DFT results

Calculations on InVC2 [R3m] with PBE yield a volume per atom of 14.2 Å³/atom.
As measured, GaSe (R3m) has a band gap of 2.0 eV. With PBE+D3(BJ), we obtain for γ-GaSe [R3m] a calculated energy gap of 0.78 eV.
With MACE-MPA-0 (machine-learned potential), we obtain for PdCo3GeSi [Pmma] a lowest Γ-point phonon frequency excluding acoustic modes (imaginary reported as negative) of -67.18 cm^-1.
Calculations on CaNb2O6 [P4_2/mnm] ((001) plane strained biaxially by -3.6%) with r2SCAN yield a hole conductivity effective mass (directional harmonic mean) of 2.211 m_e and an average in-plane normal stress (+ tensile, − compressive) of -12.51 GPa.
Calculations on AlPO4 [I-4] with r2SCAN (remark: doubtful) yield a hole conductivity effective mass (directional harmonic mean) of 4.040 m_e.
Calculations on ScInSiGeO7 [P1] with PBEsol yield a hole conductivity effective mass (directional harmonic mean) of 2.197 m_e.
Calculations on CaPbTe2 [P4/mmm] ((001) plane strained biaxially by +2.4%) with PBE (remark: without LO-TO splitting) yield an ω_max(Γ) of 148 cm^-1.
Calculations on a sheet of VReS4 (-1% biaxial strain in its plane) with AM05 (remark: doubtful) yield an average electron effective mass of 0.63 m_e.
In experiments on unstrained TiN (rock-salt (B1), Fm-3m), the band gap is 0 eV (a metal, no gap). With RPBE, we obtain for TiN [Fm-3m] (with the lattice vectors of HfN) a calculated energy gap of 0.00 eV.
With PBE, we obtain for ordered Ga0.75Al0.25N [Cm] (Cm ordered phase, 42% dissimilar pairs) a ρ_calc of 5.284 g/cm³, an average nearest-neighbour interatomic distance of 1.935 Å, a unit-cell parameter a of 10.58 Å, a lattice parameter b of 3.191 Å, a cell parameter along the c axis of 11.05 Å and a lattice parameter β (conventional cell) of 100.1 degrees.
Calculations on Pb3Ti2SnO9 [P4mm] (-0.75% biaxial strain in the (001) plane) with PBEsol yield a perpendicular strain ε⊥ along the (001) normal of 2.240 %.
In experiments on TaSi2 (P6222), the Debye temperature is 465 K (calorimetric, low-temperature specific heat). Calculations on TaSi2 [I4/mmm] with r2SCAN+rVV10 yield an elastic Debye temperature θD of 558.2 K.
With PET-MAD-S 1.6 (machine-learned potential), we obtain for MgZnTi2O6 [R3] (-0.5% biaxial strain in the (0001) plane) an elastic strain energy of 0.645 meV/atom and an average in-plane normal stress (+ tensile, − compressive) of -2.023 GPa.
Experiment gives unstrained YAlO3 (orthorhombic, Pnma) a static permittivity of 16 (at 1 MHz). With PBE, we obtain for YAlO3 [R-3c] ((0001) plane strained biaxially by +3%) (remark: doubtful) a static relative permittivity of 67.5.
Calculations on IrRhCo2 [P2/m] with WC (remark: doubtful) yield a mean Fermi velocity ⟨vF⟩ of 2.343 10⁵ m/s.
Calculations on Ba2ZrTiO6 [Pmm2] with PBEsol yield a unit-cell parameter a of 4.102 Å, a lattice parameter b of 8.110 Å, a cell parameter along the c axis of 4.162 Å, a ρ_calc of 6.114 g/cm³, an average nearest-neighbour interatomic distance of 2.139 Å and a d_min(Ba–first shell) of 2.815 Å.
With PBE, we obtain for Fe5Mn3Pt2 [R-3m] a DOS near EF (about ±0.2 eV) of 1.382 states/eV per atom, a spin polarisation near the Fermi level of -6.13 % and a largest local magnetic moment (spin contribution) of 2.860 Bohr magnetons.
Calculations on Co3NiSi8 [C2/m] ((001) plane strained biaxially by -0.5%) with GFN1-xTB (tight binding) yield an elastic strain energy of 0.318 meV/atom and an average in-plane normal stress (+ tensile, − compressive) of -0.774 GPa.
With PBE+D3(BJ), we obtain for Mg2ZnCl6 [C2/m] (with the lattice vectors of Mg2CdCl6) (remark: without LO-TO splitting) an ω_max(Γ) of 345 cm^-1.
Calculations on Cr2MoO9 [P4/mmm] with MACE-MPA-0 (machine-learned potential) yield a lowest Γ-point phonon frequency excluding acoustic modes (imaginary reported as negative) of -382.7 cm^-1.
With HSE06, we obtain for zinc-blende Si0.5Ge0.5 [F-43m] a calculated direct band gap of 2.528 eV.
With PBEsol, we obtain for TiNiSi4 [F222] (at 5 GPa) a DOS near EF (about ±0.2 eV) of 0.555 states/eV per atom.
With MEAM (force field), we obtain for MnFe2Ni9 [P-3m1] ((0001) plane strained biaxially by -3%) an elastic strain energy of 25.32 meV/atom and an average in-plane normal stress (+ tensile, − compressive) of -12.98 GPa.
Calculations on C5SiN8 [I-4] with PBE yield a ρ_calc of 3.150 g/cm³, an average nearest-neighbour interatomic distance of 1.382 Å, a unit-cell parameter a of 6.220 Å, a cell parameter along the c axis of 5.456 Å and a mean C-site bond distance (CN = 4) of 1.602 Å.